First-principles data

Calculations on rhombohedral Hf4Ti3N7 (R-3m) (uniaxially strained by +1.5% along [0001]) with MACE-MPA-0 (machine-learned potential) yield an energy difference ΔE with respect to the unstrained lattice of 2.406 meV atom⁻¹ and a σ (uniaxial, tension positive) of 4.764 GPa.

Calculations on trigonal LaScO3 (P3m1) with LDA yield a mean atomic volume of 13.2 Å3/atom. In experiments on LaScO3 (Pnma), the volume is 13.31 Å³/atom (diffraction).

With PBEsol, we obtain for rhombohedral ordered In0.4Al0.6N (R3m) (constrained to the Ga2Al3N5 lattice) a calculated Eg^dir of 1.295 eV.

With r2SCAN, we obtain for monoclinic Si8CGe7 (C2) ((001) in-plane biaxial strain of +0.75%) a harmonic mean of the directional hole effective masses of 0.206 mₑ.

Calculations on orthorhombic Co2NiAg (Pmm2) with optB88-vdW yield a N(E) within ~0.2 eV of EF of 1.175 states/eV per atom, a mean Fermi speed of 2.346 10⁵ m/s, a spin polarization near the Fermi level of -71.77 % and a largest local magnetic moment (spin contribution) of 1.643 Bohr magnetons.

Calculations on rock-salt ScN (Fm-3m) ((001) in-plane biaxial strain of -1.5%) with PET-OMat-S (machine-learned potential) yield an energy difference ΔE with respect to the unstrained lattice of 7.267 meV atom⁻¹ and an avg. in-plane stress (+ = tension) of -6.962 GPa.

Calculations on trigonal CaGaSnH (P3m1) with PBE yield a mean atomic volume of 20.8 Å3/atom. Experiment gives it a volume of 20.68 Å³/atom (diffraction).

With PBE+D3(BJ), we obtain for monoclinic NiPS3 (C2/m) (ε = +1% along [100], all other strain components zero) a largest local magnetic moment (spin contribution) of 1.085 Bohr magnetons, an energy difference ΔE with respect to the unstrained lattice of 0.729 meV atom⁻¹ and a σ (uniaxial, tension positive) of 1.473 GPa. In experiments on unstrained NiPS3 (monoclinic layered honeycomb, C2/m), the ordered moment is 1.05 μB (for Ni, quoted from earlier experiment).

With PBE+D3(BJ), we obtain for VZrS2Se2 (P-3m1) (+1.5% biaxial strain in the (0001) plane) a N(E) within ~0.2 eV of EF of 0.457 states/eV per atom, a spin polarization near the Fermi level of 71.01 %, a largest local magnetic moment (spin contribution) of 1.242 Bohr magnetons, an energy difference ΔE with respect to the unstrained lattice of 3.593 meV atom⁻¹ and an avg. in-plane stress (+ = tension) of 1.892 GPa.

With PBEsol, we obtain for monoclinic ordered Co3As0.5P0.5 (C2) ((010) in-plane biaxial strain of -1%) a unit-cell parameter a of 12.32 angstrom, a b of 4.431 angstrom, a c-axis lattice parameter of 8.686 angstrom, a crystallographic density Dx of 8.854 g/cc, a mean nearest-neighbour (NN) spacing of 2.226 angstrom and a shortest As–neighbor distance in the first coordination shell of 2.253 angstrom.

Calculations on monoclinic TaW6 (C2/m) ((001) in-plane biaxial strain of -1.2%) with GFN1-xTB (tight binding) yield a mean atomic volume of 16.4 Å3/atom.

Calculations on rhombohedral Mg2TiGeO6 (R3) with rigid-ion Morse (force field) yield an elastic constant C44 of 59.87 GPa, a Hill-averaged Poisson ratio of 0.292, an aggregate compressional wave velocity VP of 8.190 km s⁻¹, a polycrystalline shear wave velocity of 4.437 km s⁻¹ and a Debye temperature from elastic wave velocities of 678.7 K.

With PBEsol, we obtain for rhombohedral ScGaO3 (R3c) (remark: doubtful) a harmonic mean of the directional hole effective masses of 1.985 mₑ.

With LDA, we obtain for cubic Sc3TiN4 (Pm-3m) an isotropic shear modulus μ (Hill approximation) of 193.2 GPa, a Young's modulus (Voigt–Reuss–Hill average) of 460.7 GPa, an elastic constant C11 of 526.7 GPa, an elastic constant C12 of 111.4 GPa and an elastic constant C44 of 184.1 GPa.

Calculations on rhombohedral ordered CdS0.5Se0.5 (R3m) ((0001) in-plane biaxial strain of +1%) with PBE yield a unit-cell parameter a of 4.331 angstrom, a c-axis lattice parameter of 83.44 angstrom, a crystallographic density Dx of 4.938 g/cc, a mean nearest-neighbour (NN) spacing of 2.614 angstrom, a shortest Cd–neighbor distance in the first coordination shell of 2.571 angstrom and a maximum first-shell Cd–neighbour separation r_max of 2.687 angstrom.

Calculations on PbFCl-type BaHCl with RPBE yield a static dielectric constant of 11.6.

Calculations on LiAg2Sn (P42/mmc) with r2SCAN yield a N(E) within ~0.4 eV of EF of 0.227 states/eV per atom and a ΔE vs. Fm-3m order of 103.0 meV atom⁻¹.

With HSE06@PBE, we obtain for rhombohedral LiNbO3 (R3c) (initial space group Cc) a calculated band gap of 5.46 eV. In experiments on LiNbO3 (R3c), the optical gap is 3.79 eV.

Calculations on monoclinic ordered Sn0.125Si0.875 (P21/m) (uniaxially strained by +0.8% along [001]) with GFN1-xTB (tight binding) yield a mean atomic volume of 23.0 Å3/atom.

Calculations on orthorhombic ScPb2TaO6 (Amm2) with PBE yield an E_form of -2.37 eV per atom.

Calculations on zinc-blende GaAs (F-43m) (+1.5% biaxial strain in the (001) plane) with GFN1-xTB (tight binding) yield an energy difference ΔE with respect to the unstrained lattice of 2.684 meV atom⁻¹ and an avg. in-plane stress (+ = tension) of 1.168 GPa.

Calculations on orthorhombic SnSe (Pnma) (constrained to the GeSe lattice) with rev-vdW-DF2 yield a N(E) within ~0.4 eV of EF of 0.086 states/eV per atom.

With PBE, we obtain for cubic perovskite CsCdF3 ((111) in-plane biaxial strain of +2%) a static dielectric constant of 10.7.

Calculations on In2ScAlO6 (P4/mmm) with PBEsol yield a N(E) within ~0.2 eV of EF of 0.373 states/eV per atom.